Calculated properties

crystal	space group	case	functional	remark	result	measured
Ge4Si3C	#156	(11-20) face, film thickness 3.7 Å	r2SCAN	-	conduction band minimum below the vacuum level 4.17 eV	-
Sc2In3AlN6	#12	(010) face, film thickness 9.6 Å	HSE06	-	theoretical E_g (direct) 1.249 eV	-
VOBr	#59	free-standing 2D crystal, 2-layer stack	PBE+D3(BJ)	-	electronic DOS in a window of about ±0.2 eV centered on the Fermi energy 0.771 states/eV per atom; spin polarization near the Fermi level 100 %; maximum spin magnetic moment on a single atom 1.886 μ_B	-
low cristobalite (SiO2)	-	(100) face, film thickness 7.6 Å	PBE0@PBE	-	theoretical E_g (direct) 8.284 eV	bulk SiO2 (P42/mnm): optical gap 8.75 eV (single crystal, 290 K, optical absorption threshold)
TiSnSe4	#156	Cl replacing Se (ClSe) (site 3 of 4), sublattice concentration 1/16	r2SCAN+D3(BJ)	-	a-axis length 3.699 Å; unit-cell parameter c 12.31 Å; mean distance between the dopant and its 3 nearest neighbours 2.615 Å; change in average atomic volume -0.435 %	-
ordered Sn0.5Ge0.5O2	#65	(010) face, film thickness 13.1 Å	PBE+D3(BJ)	-	theoretical E_g (direct) 0.905 eV	-
InGa2As3	#44	(100) face, film thickness 6.1 Å	PBEsol	-	theoretical E_g (direct) 0.718 eV	-
SnGe4Si	#44	(010) face, H-passivated thin film, t = 6.2 Å	PBE	-	theoretical E_g (direct) 1.003 eV	-
RbBF4	#63	-	PBEsol	-	a-axis length 7.759 Å; b 7.072 Å; unit-cell parameter c 7.946 Å	-
InGaNAs	-	slab cut parallel to the (11-20) plane, film thickness ~7 Å, plane indexed on the ordered lattice, P replacing the outermost As atoms	HSEsol	-	theoretical energy gap 0.38 eV	-
Si8C5Ge3	#81	As replacing Ge (AsGe) (site 1 of 2), sublattice concentration 1/6	LDA	doubtful: it includes the strain energy of another functional's geometry	ΔE_sub -0.16 eV	-
ordered In0.5Ga0.5P0.5As0.5	#24	-	SevenNet-0 (machine-learned potential)	-	highest zone-center phonon frequency of the computed cell 319.7 cm-1; mixing energy relative to In2PAs and Ga2PAs in the P-4m2 structure 11.11 meV/atom	-
ordered Al0.75Ga0.25N	#156	-	HSE06@PBE	-	theoretical energy gap 4.71 eV	Al0.75Ga0.25N (alloy, wurtzite, P63mc): band gap 5.25 eV (film, 300 K, deep-UV photoluminescence)
BP	#160	O replacing P (OP), sublattice concentration 1/25	LDA	-	theoretical largest spacing between adjacent energy levels near the Fermi level 0.627 eV; theoretical energy gap between occupied and unoccupied states 0.000 eV	undoped BP (F-43m): band gap 2.1 eV (indirect)
ordered Si0.5Ge0.5	#166	-	PBE	-	atomic volume 22.1 Å3/atom	-
HfWO4	#4	(001) face, film thickness 10.3 Å	HSE06	-	theoretical E_g (direct) 0.198 eV	-
niggliite (PtSn)	-	(10-10) face, film thickness 7.1 Å	WC	doubtful: it includes the strain energy of another functional's geometry	E_surf 1.14 J m-2	-
PbSi5GeC5	#8	-	PBEsol	-	theoretical energy gap 0.00 eV	-
Sn4Si7Ge	#8	-	HSE06	-	theoretical energy gap 0.66 eV	-
BiSbSeTe2	#160	-	PET-MAD-S 1.6+D3(BJ) (machine-learned potential)	-	K_0 32 GPa	-
tetragonal Cu2CdGeSe4	-	-	PBEsol	-	ΔE_f -0.32 eV/atom	-
ordered GeS0.5Se0.5	#26	free-standing 2D crystal, 4-layer stack	rev-vdW-DF2	doubtful	E_vac − E_VBM 4.91 eV	GeS0.5Se0.5 (alloy, Pnma): ionisation energy 5.6 eV (XPS)
ZrRuP	P31m	Au substituting for Ru, 1 in 9	AM05	doubtful: it includes the strain energy of another functional's geometry	ΔE_sub 1.45 eV	-
MnP-type PdSi	Pnma	(010) surface, 8.7 Å film	PBE	-	electronic DOS in a window of about ±0.2 eV centered on the Fermi energy 0.417 states/eV per atom	-
Li2CaSiO4	#121	neutral Ca-on-Li antisite defect (CaLi), 32-atom cell, chemical potentials of the pure elements	r2SCAN	-	ΔE_f 3.61 eV	-
CoAgAl2	#123	(110) face, film thickness 6.1 Å	PET-OMat-S (machine-learned potential)	-	E_surf 1.35 J m-2	-
Ba2ZrTiO6	Fm-3m	-	HSEsol	-	theoretical largest spacing between adjacent energy levels near the Fermi level 3.799 eV; theoretical energy gap between occupied and unoccupied states 3.799 eV	Ba2ZrTiO6 (alloy, Pm-3m): band gap 3.3 eV (diffuse reflectance)
Na3Li3Bi2	P-6m2	(11-20) surface, 10.4 Å film	PBE	-	E_surf 0.28 J m-2	-
La4ScIn3O12	#2	-	PBEsol	-	density ρ 6.878 g/cm3; average nearest-neighbor distance 2.180 Å; a-axis length 5.685 Å; b 5.902 Å; unit-cell parameter c 8.181 Å; average nearest-neighbor distance around In (CN = 6) 2.169 Å	-
Ag2GeS3	#36	(010) face, film thickness 10.6 Å	PBE	-	average nearest-neighbor distance 2.314 Å; slab thickness between the outermost nuclei 8.690 Å; shortest nearest-neighbor distance 2.148 Å	-
PdTe2	P-3m1	(10-10) surface, 3.5 Å film	optB88-vdW	doubtful: the gap is so narrow that the bands may be crossed or inverted	theoretical energy gap 0.10 eV	bulk PdTe2 (C6, P-3m1): band gap 0 eV (a metal, no gap)
LaYO3	#156	(11-20) face, film thickness 5.7 Å	PBE0@PBE	-	conduction band minimum below the vacuum level 0.83 eV	-